Computed values

At the DFT (PBEsol) level, a 2D form of Re2SSe3 (constrained to the W2SSe3 lattice) shows a DOS within ~0.2 eV of E_F of 0.348 states/eV per atom.
At the WC level, matlockite (PbFCl) (P4/nmm, no. 129) shows a calculated band gap E_g of 3.3 eV. In experiments on it, the optical gap is 4.59 eV (single crystal, transmission edge).
At the rev-vdW-DF2 level, TiMoSSe3 (P3m1) (on the lattice of WMoSSe3) shows a DOS within ~0.2 eV of E_F of 0.236 states/eV per atom.
At the DFT (PBE) level, TiVO4 (Cmmm, no. 65) shows a DOS within ~0.2 eV of E_F of 0.484 states/eV per atom, a spin polarization near the Fermi level of 99.97 % and a maximum local spin moment of 0.786 Bohr magnetons.